At the MACE-MPA-0 (machine-learned potential) level, a neutral B vacancy (site 1 of 2) in TaNbFe2B2 (Amm2) (30-atom cell, from the pure elements) shows a formation enthalpy of 2.12 eV.
At the r2SCAN+D3(BJ) level, a two-dimensional structure of VSe5 (Cmcm) (2-layer slab) shows a cleaving energy of 0.34 J/m2.
At the DFT-r2SCAN level, a Hg-for-In substitution (6-fold site) in brownmillerite-type Sr2In2O5 (1-in-8 replacement) shows a theoretical energy separation between the highest filled and lowest empty states of 0.113 eV.
At the DFT-HSE06 level, Ta2RuSi2 (C2/m) shows a density of states N(E) averaged over approximately EF ± 0.4 eV of 0.331 states/eV per atom.
At the DFT-PBEsol level, a (001) surface slab of Ir6NiGa5 (film thickness ~13 Å, {110}-oriented with respect to the parent cubic axes, Al in place of the outermost Ga) shows a total magnetic moment per atom of 0.06 μB/atom.
At the DFT-PBEsol level, a (100)-oriented surface of TaCo2Ni (I-4m2) (thickness t = 7.2 Å) shows a mean distance to the closest neighbouring atom of 2.453 Å, a separation of the film's two opposite outermost atomic planes of 5.359 Å and a smallest interatomic separation of 2.417 Å.
According to PET-OMat-S (machine-learned potential), a neutral Ti-site vacancy (site 2 of 2) in HfTi4C5 (R-3m) (40-atom cell, chemical potentials of the pure elements) has a formation enthalpy of 8.61 eV.
According to DFT-PBEsol, Co2CuAgAl4 (C222) has a polycrystalline P-wave velocity of 6.360 km/s, a transverse elastic wave velocity in the polycrystal of 3.511 km/s and a Debye characteristic temperature from elastic data of 496.9 K.
At the DFT-HSE06 level, a Lu-for-Sc substitution in Sc2C (P-3m1) (1-in-18 replacement) shows a density of states N(E) averaged over approximately EF ± 0.4 eV of 0.548 states/eV per atom.
According to DFT-PBEsol, a (110)-oriented surface of B2PAs (I-42d) (thickness t = 11.5 Å) has an ionization energy of 5.35 eV.
At the DFT-r2SCAN level, Fe5Co4 (I4/mmm) shows a second-order elastic constant C13 of 146.5 GPa, a second-order elastic constant C33 of 288.5 GPa, a second-order elastic constant C44 of 143.1 GPa, a largest single-site spin moment (m_max) of 3.019 μ_B, a Poisson's ratio from the Hill-averaged bulk and shear moduli of 0.266 and a polycrystalline P-wave velocity of 6.387 km/s.
At the DFT-HSE06 level, Sc2LiAlGa (Pmc2_1) shows a formation enthalpy of -0.39 eV atom⁻¹.
At the DFT-PBEsol level, a (100)-oriented surface of BaYb2NiO5 (Immm) (thickness t = 7.4 Å) (remark: doubtful: the cells may be in different spin or electronic states, so their differences needn't come from the stated change; 4f levels left out) shows an ionization energy of 3.40 eV.
According to EV93, a (010)-oriented surface of ScO2 (C2/m) (thickness t = 10.1 Å) has a theoretical smallest direct gap of 2.532 eV.
According to DFT-HSE06, tetragonal LaVO4 (I41/amd) has a theoretical largest spacing between adjacent energy levels near the Fermi level of 4.678 eV and a theoretical energy separation between the highest filled and lowest empty states of 4.678 eV. Experiment gives LaVO4 (monoclinic monazite, P21/c) a band gap of 3.5 eV (powder).
At the DFT-r2SCAN level, an I-for-S substitution (site 1 of 3) in wurtz-stannite Cu2ZnSiS4 (3.12% I-doped) shows a total spin moment per cell of 1 μ_B and a largest single-site spin moment (m_max) of 0.258 μ_B.
According to DFT-HSE06, the (11-20) surface of CdZn2S2Se (R3m) (5.9 Å film) has a theoretical smallest direct gap of 3.118 eV.
According to DFT-PBEsol, a (11-20)-oriented surface of RhCo3Ni2 (P3m1) (thickness t = 7.6 Å) has a density of states N(E) averaged over approximately EF ± 0.2 eV of 1.333 states/eV per atom, a DOS spin polarization near EF of -60.32 % and a largest single-site spin moment (m_max) of 1.991 μ_B.
According to MACE-MPA-0 (machine-learned potential), ScIn3Ga4O12 (C2/m) has a bulk modulus B of 162 GPa.
At the DFT-r2SCAN level, LaBiPbSnO6 (R3) shows a V/N of 15.6 Å3/atom.
At the DFT-PBEsol level, a (11-20)-oriented surface of CaLaPTe (R3m) (thickness t = 10.8 Å) shows an electron affinity of 3.19 eV.
At the DFT-PBEsol level, a (11-20)-oriented surface of MgYPt4Al2 (R-3m) (thickness t = 8.6 Å) shows a work function Φ of 4.43 eV.
According to SevenNet-0 (machine-learned potential), Sr2Na4Se3S (Cm) has a V/N of 27.5 Å3/atom.
According to r2SCANh, a Te-for-Ta substitution in Ta2O5 (Cmmm) (12.5% Te-doped) has a theoretical largest spacing between adjacent energy levels near the Fermi level of 1.567 eV and a theoretical energy separation between the highest filled and lowest empty states of 0.000 eV. Experimentally, undoped Ta2O5 (Amm2) has a band gap of 4.0 eV (powder, diffuse reflectance).